Simulation summary

Cr2WO6 [P-31m] was studied in r2SCAN meta-GGA, where its V/N equals 9.9 Å³ per atom. Measurements on Cr2WO6 (P42/mnm) find a volume of 10.35 Å³/atom (diffraction).

NaNiCoO4 [P2/m] (no spin) was studied in r²SCAN+U+rVV10, where its V/N equals 10.4 Å³ per atom.

CdSe [Fm-3m] was studied in HSE06 hybrid DFT, where its V/N equals 23.0 Å³ per atom. In experiments on CdSe (P63mc), the volume is 28.05 Å³/atom (diffraction).

Cs2MgCl4 [I4/mmm] was studied in r2SCAN meta-GGA, where its V/N equals 31.6 Å³ per atom. When Cs2MgCl4 (Pnma) is measured, the volume is 34.72 Å³/atom (diffraction).

Within r²SCAN+D4, orthorhombic SiS2 [Ibam] is found to have a V/N of 24.6 Å³ per atom. In the lab, it shows a volume of 24.65 Å³/atom (diffraction).

Within r²SCANh, KNa11BiNb3O16 [Cm] is found to have a V/N of 12.6 Å³ per atom.

Within r2SCAN meta-GGA, Zr8O2N3 [C2/m] is found to have a V/N of 14.8 Å³ per atom.

NaSn2As2 [R-3m] was studied in r2SCAN meta-GGA, where its V/N equals 25.9 Å³ per atom. In the lab, it shows a volume of 25.55 Å³/atom (diffraction).

Within r2SCAN meta-GGA, GdGa23B8N32 [P1] is found to have a V/N of 10.6 Å³ per atom.

MgAl3As3Te [Pca21] was studied in HSE06 hybrid DFT, where its V/N equals 25.1 Å³ per atom.

NaDyO2 [Fd-3m] was studied in r²SCAN+rVV10, where its V/N equals 13.6 Å³ per atom.

Ca2Pd5Cu5 [Pmmm] was studied in r2SCAN meta-GGA, where its V/N equals 16.2 Å³ per atom.

YZr2N3 [I4/mmm] was studied in r2SCAN meta-GGA, where its V/N equals 12.8 Å³ per atom.

Within r2SCAN meta-GGA, SrCa(O2)2 [C2] is found to have a V/N of 13.8 Å³ per atom.

Within r2SCAN meta-GGA, CsPd4AlGe2 [P4/mmm] is found to have a V/N of 21.9 Å³ per atom.

Within r2SCAN meta-GGA, LuThGe2 [Cmcm] is found to have a V/N of 24.9 Å³ per atom.